{"compound": "NiCo2Si2", "space_group": "P3m1", "method": "PET-OMat-S (machine-learned potential)", "Voigt–Reuss–Hill shear modulus [GPa]": 71.42, "VRH-averaged elastic modulus E [GPa]": 190.9, "elastic tensor component C11 [GPa]": 312.1, "elastic tensor component C12 [GPa]": 176.3, "elastic tensor component C13 [GPa]": 104.1, "elastic tensor component C33 [GPa]": 356.0}
{"compound": "Co₄Nb₃TaLa₂", "space_group": "C222, #21", "method": "r2SCAN meta-GGA", "density of electronic states g(E) within roughly 0.2 eV on either side of the Fermi level [states/eV per atom]": 0.620}
{"compound": "OsLaGe₃", "space_group": "I4mm, #107", "method": "vdW-DF3-opt1", "atomic volume [Å³ per atom]": 19.9}
{"compound": "BaSiN₂", "space_group": "I4̄2d, #122", "system": "+2.4% biaxial strain in the (110) plane, other dimensions held", "method": "r2SCAN meta-GGA", "strain energy per atom [meV/atom]": 15.14, "average of the two in-plane principal stresses (tension taken as positive) [GPa]": 6.657}
{"compound": "Be₄CsP₃", "space_group": "P4/mmm, #123", "method": "r2SCAN meta-GGA", "atomic volume [Å³ per atom]": 17.1}
{"compound": "Au₂ThNa₂Se₄", "space_group": "C2/m, #12", "method": "r2SCAN meta-GGA", "mean distance d_avg of the 11 nearest atoms from the Na site [angstrom]": 3.380}
{"compound": "VLiMgO₄", "space_group": "Cmcm, #63", "method": "DFT (PBEsol)", "calculated band-gap energy [eV]": 3.41, "experimental value": "band gap 3.43 eV (powder, UV-Vis diffuse reflectance)"}
{"compound": "HfPbS3Te", "space_group": "P3m1", "method": "HSE06 hybrid DFT", "calculated band-gap energy [eV]": 0.00}
{"compound": "HfZrTiN3", "space_group": "P3m1", "method": "DFT (PBEsol)", "atomic volume [Å³ per atom]": 10.9}
{"compound": "PdMo₂V₃", "space_group": "P4/mmm, #123", "method": "r2SCAN meta-GGA", "density [g/cc]": 8.703, "mean NN distance [angstrom]": 2.617, "lattice parameter along the a axis [angstrom]": 3.079, "unit-cell edge length c [angstrom]": 9.077, "mean distance d_avg of the 14 nearest atoms from the V site [angstrom]": 2.828}
{"compound": "L12 Ir₃Nb", "method": "WC", "density of electronic states g(E) within roughly 0.2 eV on either side of the Fermi level [states/eV per atom]": 0.398, "Fermi-surface average of vF [10⁵ m/s]": 6.016}
{"compound": "Cu₄NiCo", "space_group": "P4/mmm, #123", "method": "DFT (PBEsol)", "magnetization M [μB per atom]": 0.27}
{"compound": "PbCaLi₂Br₆", "space_group": "R3, #146", "method": "DFT (PBEsol)", "elastic tensor component C13 [GPa]": 15.47, "elastic tensor component C33 [GPa]": 30.48, "elastic tensor component C44 [GPa]": 10.80, "VRH Poisson's ratio": 0.315, "vL (polycrystal) [km s⁻¹]": 2.816, "S-wave velocity of the polycrystalline material [km s⁻¹]": 1.463}
{"compound": "ordered AlSe₀.₅S₀.₅", "space_group": "P3m1, #156", "system": "on the lattice of Ga2SeS", "method": "r2SCAN+D3(BJ)", "remark": "without LO-TO splitting", "ω_max(Γ) [cm⁻¹]": 482}
{"compound": "HgCu₂SiS₄", "space_group": "Pc, #7", "system": "+3% shear strain between [001] and [010]", "method": "CHGNet 0.3.0 (machine-learned potential)", "min. optical phonon freq. at Γ (imag. as negative) [cm⁻¹]": 21.80}
{"compound": "Nb₂SrSe₆", "space_group": "C2/m, #12", "method": "SevenNet-0 (machine-learned potential)", "bulk modulus B0 [GPa]": 38}
{"compound": "TiIr6Rh", "space_group": "Fm-3m", "method": "r2SCAN meta-GGA", "lattice parameter along the a axis [angstrom]": 7.683, "density [g/cc]": 19.10, "mean NN distance [angstrom]": 2.716}
{"compound": "ordered AlP₀.₆₂₅Sb₀.₃₇₅", "space_group": "Pm, #6", "system": "on the lattice of Ga8P5Sb3", "method": "PET-OMAD-S (machine-learned potential)", "min. optical phonon freq. at Γ (imag. as negative) [cm⁻¹]": 44.04}
{"compound": "TaIr", "space_group": "Cmcm", "method": "DFT (PBEsol)", "bulk modulus B0 [GPa]": 282}
{"compound": "α-trisilicon tetranitride", "space_group": "P31c, #159", "system": "+4.5% biaxial strain in the (11-20) plane", "method": "r2SCAN meta-GGA", "calculated band-gap energy [eV]": 4.92, "experimental value": "unstrained Si3N4 (P31c): optical gap 5.6 eV (powder, diffuse reflectance edge)"}
{"compound": "TiPtAu", "space_group": "P4/nmm", "method": "DFT (PBEsol)", "remark": "without LO-TO splitting", "ω_max(Γ) [cm⁻¹]": 267}
{"compound": "Sr2Mn2OS2F2", "space_group": "I4/mmm", "method": "DFT (PBEsol)", "magnetization M [μB per atom]": 0.00}
{"compound": "full-Heusler GaCo₂Hf", "method": "DFT (PBEsol)", "min. optical phonon freq. at Γ (imag. as negative) [cm⁻¹]": 190.8}
{"compound": "RhMgKCl₆", "space_group": "P312, #149", "method": "PET-OMAD-S (machine-learned potential)", "atomic volume [Å³ per atom]": 26.1}